- Sc3In3TeO12 (space group R3): r²SCAN average volume per atom 12 Å³/atom
- Li2GeO3 (space group Cmc21, orthorhombic): GGA-PBEsol average volume per atom 11 Å³/atom [expt.: volume 10.66 Å³/atom (diffraction)]
- Co2Lu (space group I41/amd, tetragonal): r²SCAN average volume per atom 15 Å³/atom [expt.: Co2Lu (Fd-3m): volume 15.06 Å³/atom (diffraction)]
- VCs2I6 (space group I4/mmm, tetragonal): r2SCAN+rVV10 average volume per atom 40 Å³/atom
- ScBa3S4Cl (space group I4/mcm, tetragonal): r²SCAN average volume per atom 28 Å³/atom
- CsBaAlF6 (space group R-3m): r²SCAN average volume per atom 16 Å³/atom
- K2Si5S11 (space group P1): r2SCAN+rVV10 average volume per atom 25 Å³/atom
- Mn4TlP3 (space group P4/mmm): r²SCAN average volume per atom 20 Å³/atom
- VCl4 (space group P2/c, monoclinic): r2SCAN+U+rVV10 average volume per atom 24 Å³/atom
- CrMnCsF6 (space group P4122, tetragonal): r2SCAN+U average volume per atom 16 Å³/atom
- C40 TiSi2 (space group P6222): r²SCAN average volume per atom 14 Å³/atom [expt.: TiSi2 (Fddd): volume 14.14 Å³/atom (diffraction)]
- CsHSO4·H2O (space group P21): r2SCAN+rVV10 average volume per atom 13 Å³/atom